{"compound": "tetragonal ordered CaIn0.5Ga0.5As", "space_group": "P4mm", "system": "at 3 GPa", "method": "DFT-r2SCAN", "computed electronic band gap [eV]": 0.00}
{"compound": "rhombohedral ZnRuSrH6", "space_group": "R3m", "system": "on the lattice of SrRuCdH6", "method": "DFT-HSE06", "computed electronic band gap [eV]": 3.61}
{"compound": "orthorhombic BN", "space_group": "Fmm2", "system": "at 1.5 GPa", "expt.": "BN (h-BN, P63/mmc) at ambient pressure: band gap 6.1 eV", "method": "rev-vdW-DF2", "computed electronic band gap [eV]": 3.15}
{"compound": "rhombohedral ZnFeLa2O6", "space_group": "R-3", "method": "DFT-PBEsol", "computed electronic band gap [eV]": 0.00}
{"compound": "orthorhombic Al6PAs5", "space_group": "C222", "method": "B1WC", "computed electronic band gap [eV]": 2.09}
{"compound": "orthorhombic SnAu3AgSb", "space_group": "Pmm2", "method": "TPSS", "computed electronic band gap [eV]": 0.00}
{"compound": "Pt6SiGe3", "space_group": "C2/m", "system": "+0.8% uniaxial strain along [100]", "method": "DFT-HSE06", "computed electronic band gap [eV]": 0.00}
{"compound": "monoclinic ordered BeZn1.5Cd0.5SeTe2", "space_group": "C2", "method": "SCAN", "computed electronic band gap [eV]": 1.62}
{"compound": "tetragonal AlAgS2", "space_group": "P-4m2", "expt.": "AlAgS2 (chalcopyrite, I-42d): band gap 3.13 eV", "method": "r2SCAN+D3(BJ)-ATM", "computed electronic band gap [eV]": 2.13}
{"compound": "orthorhombic Al2GaIn3As6", "space_group": "Pmm2", "method": "SOGGA11-X", "computed electronic band gap [eV]": 2.90}
{"compound": "tetragonal TiAs", "space_group": "P4/nmm", "expt.": "TiAs (P63/mmc): band gap 0 eV (metallic, no gap)", "method": "DFT-HSE06", "computed electronic band gap [eV]": 0.00}
{"compound": "CoSn2I6", "space_group": "C2/m", "method": "DFT-HSE06", "computed electronic band gap [eV]": 1.64}
{"compound": "cubic PbSiO3", "space_group": "Pm-3m", "system": "-3% biaxial strain in the (001) plane", "method": "BLYP", "computed electronic band gap [eV]": 0.87}
{"compound": "monoclinic ScNa2SbS4", "space_group": "P2/m", "system": "on the lattice of Na2ScSbSe4", "method": "LDA (VWN)", "computed electronic band gap [eV]": 1.37}
{"compound": "tetragonal Zr2YN3", "space_group": "I4/mmm", "system": "+0.5% biaxial strain in the (001) plane", "method": "DFT-HSE06", "computed electronic band gap [eV]": 0.00}
{"compound": "CoNiCuAl3", "space_group": "P3m1", "system": "+0.8% biaxial strain in the (11-20) plane", "method": "DFT-HSE06", "computed electronic band gap [eV]": 0.00}
{"compound": "monoclinic Mo2WC3", "space_group": "Cm", "method": "HSE12", "computed electronic band gap [eV]": 0.00}
{"compound": "triclinic Hg2SiSe3S", "space_group": "P1", "method": "r2SCANh", "computed electronic band gap [eV]": 1.70}
{"compound": "orthorhombic NbTiSi2", "space_group": "Immm", "system": "on the lattice of TiVSi2", "method": "HSE12+SOC", "computed electronic band gap [eV]": 0.00}
{"compound": "tetragonal Ba2TeO", "space_group": "P4/mmm", "expt.": "Ba2TeO (P4/nmm): optical gap 2.93 eV (for light polarised perpendicular to c, at an unstated temperature, by optical absorption, on a thin flake of a single crystal)", "method": "DFT-HSE06", "computed electronic band gap [eV]": 2.01}
{"compound": "NiAg4Al5", "space_group": "P4/mmm", "method": "DFT (LDA)", "computed electronic band gap [eV]": 0.00}
{"compound": "rhombohedral SnGe2Sb2Te6", "space_group": "R3m", "system": "at 4 GPa", "method": "MS-PBEl", "computed electronic band gap [eV]": 0.00}
{"compound": "monoclinic ordered Sr2AsCl0.5Br0.5", "space_group": "P2/m", "system": "+2% biaxial strain in the (100) plane, other dimensions held", "method": "DFT-PBEsol", "computed electronic band gap [eV]": 1.28}
{"compound": "trigonal Mn3Cd3S2Se4", "space_group": "P-3m1", "method": "PBEsol+SOC", "remark": "not the ground state", "computed electronic band gap [eV]": 0.00}
{"compound": "orthorhombic LiAgTe", "space_group": "Pnma", "method": "HISS", "computed electronic band gap [eV]": 1.93}
{"compound": "In3AlP2Sb2", "space_group": "Pmm2", "method": "GW (G0W0@HSE06)", "computed electronic band gap [eV]": 0.88}
{"compound": "Cd4SnTe5", "space_group": "I4/mmm", "method": "LDA (VWN)", "computed electronic band gap [eV]": 0.00}
{"compound": "trigonal In3N2As", "space_group": "P3m1", "method": "DFT-HSE06", "computed electronic band gap [eV]": 0.00}
{"compound": "trigonal MoSiGe", "space_group": "P3212", "system": "at 6 GPa", "method": "rSCAN", "remark": "doubtful: the gap is so narrow that the bands may be crossed or inverted", "computed electronic band gap [eV]": 0.10}
{"compound": "Pt4Pd4MgCd", "space_group": "C2/m", "method": "DFT-HSE06", "computed electronic band gap [eV]": 0.00}
{"compound": "pyrite-type SnO2", "space_group": "Pa-3", "system": "+0.5% uniaxial strain along [111]", "expt.": "unstrained SnO2 (rutile, P42/mnm): band gap 3.8 eV (powder, UV-vis-NIR diffuse reflectance)", "method": "DFT-PBEsol", "computed electronic band gap [eV]": 0.81}
{"compound": "ZB InP", "system": "+2.4% uniaxial strain along [110], other dimensions held", "expt.": "unstrained InP (zincblende, F-43m): band gap 1.42 eV (direct)", "method": "PBEsol+SOC", "computed electronic band gap [eV]": 0.28}